{"formula": "SrBr₂", "sg": "Pnma", "xc": "PBEsol ΔSCF, scaled to measurement", "Ce³⁺ 4f→5d_1 excitation energy [eV]": 4.19, "emission energy Eem of the 5d → 4f transition of Ce³⁺ [eV]": 3.68}